Simulation summary

Formula, Space group, Functional, Atomic volume [Å³ per atom], expt.
Mg2BiPO6, Cmcm, GGA-PBEsol, 12.3, Mg2BiPO6 (Pnma): volume 12.25 Å³/atom (diffraction)